Calculated properties

InSe, sheet, -1.5% biaxial strain in its plane; LDA; CBM depth below vacuum 4.7 eV
V₂AgLaO₆ (space group P4/mmm), at 8 GPa; PBEsol; net spin moment 0.1 Bohr magnetons per atom
CdLaLiAs₂ (space group Pmmm), lattice fixed to that of LiLaCdP₂; PBEsol (remark: without LO-TO splitting); highest Γ-point phonon frequency 441 cm-1
Zn₂MnMg₃O₆ (space group P3m1), ordering with P3m1 symmetry, 0% of pairs unlike; rigid-ion Morse (force field); energy relative to the P3m1 ordering with 25% unlike pairs -0.016 meV/atom
Al₂Ga₃InSb₆ (space group Cm); PBE; volume 31 A^3/atom
ordered W₀.₅Mo₀.₅ (space group Cmmm); AM05; bulk modulus B 305 GPa
H₂CdGeO₄ (space group Pm), biaxial ε∥ = -1%, (001) plane; PBEsol (remark: doubtful); minimum first-shell coordination distance d_min of Cd 2.207 Å
ordered MoS₀.₂₅Se₁.₇₅ (space group P3m1), biaxial ε∥ = +0.5%, (0001) plane; HSE06@PBE; computed Eg 1.0 eV
P₅Br₂ (space group R3̄m); SCAN; density of states within about 0.2 eV of the Fermi energy 0.377 states/eV per atom
wurtzite GaP (space group P63mc), +1.5% biaxial strain in the (11-20) plane; GFN1-xTB (tight binding); lowest optical-branch frequency at the BZ center (negative for an imaginary mode) 73.41 cm-1
δ-HfN; AM05; volume 11 A^3/atom; vs measured: volume = 11.53 Å³/atom (diffraction)
K2CoPdF6 (space group P4/mmm); WC (remark: doubtful: a missing or small moment may come from starting with too little spin, or none); net spin moment 0.3 Bohr magnetons per atom